DFT results

DFT-LDA run on CoNiSi4 (R-3m, #166) finished: calculated band gap = 0.00 eV
GGA-PBE run on YAl2SiGe (P-3m1, #164), 2:2 superlattice finished: calculated band gap = 0.00 eV
HSE06@PBE run on CdInAlS4, sheet, two layers, turned 180°, S over a deeper S finished: calculated band gap = 1.87 eV
MS2 run on CoTe2, free-standing 2D crystal, bilayer, 0° twist, Te atop Te finished: calculated band gap = 0.00 eV
GGA-PBEsol run on HgPbMg2Se4 (P3m1, #156), 2:2 superlattice finished: calculated band gap = 0.44 eV
PBE0@PBE run on BaSrHfSnO6 (F-43m, #216), 1:1 superlattice finished: calculated band gap = 6.57 eV
DFT-LDA run on WS2 (P63/mmc) finished: calculated band gap = 0.81 eV; vs observed: band gap 1.3 eV (2H, indirect)
r2SCAN+rVV10 run on Pt2NiPdGe4 (Pm, #6), 1:1 superlattice finished: calculated band gap = 0.00 eV
HSE06@PBE run on WSSe, free-standing 2D crystal, bilayer, 0° twist, Se at the hollow site finished: calculated band gap = 1.57 eV
GW (G₀W₀@PBE) run on ZrSSe (P3m1) finished: calculated band gap = 1.02 eV; vs observed: ZrSSe (alloy, P-3m1): band gap 1.32 eV (optical absorption)
PBEsol+SOC run on TaC (P63mc) finished: calculated band gap = 0.00 eV
LDA (VWN) run on Pt2S2SeTe (Pm, #6) finished: calculated band gap = 0.00 eV
GGA-PBEsol run on ZrSnS2TeSe (P3m1, #156), 1:1 superlattice finished: calculated band gap = 0.00 eV
r²SCAN run on SrO2 (I4/mmm) finished: calculated band gap = 3.48 eV
SCAN run on Ru2RhNiAl4 (Pmm2) finished: calculated band gap = 0.00 eV
GGA-PBE run on Nb4CNO2 (R-3m, #166), 1:1 superlattice finished: calculated band gap = 0.00 eV
RPBE+D3 run on CdHgSeTe (R3m) finished: calculated band gap = 0.00 eV
GGA-PBEsol run on Sn2SSe (P3m1) finished: calculated band gap = 0.00 eV
DFT-LDA run on Ti2PdPtGeSi (P-4m2, #115), 2:2 superlattice finished: calculated band gap = 0.84 eV
GGA-PBE run on LiAgTa2O6 (R-3, #148), 2:2 superlattice finished: calculated band gap = 2.07 eV
revPBE run on TaNbC (P3m1, #156) finished: calculated band gap = 0.00 eV
DFT-LDA run on PbBr2, free-standing 2D crystal, bilayer, parallel stacking, Br above subsurface Br finished: calculated band gap = 2.42 eV
HSE run on CuInO2 (P3m1) finished: calculated band gap = 0.00 eV
PBE0@PBE run on Cs2CdPbBr6 (Fm-3m) finished: calculated band gap = 3.22 eV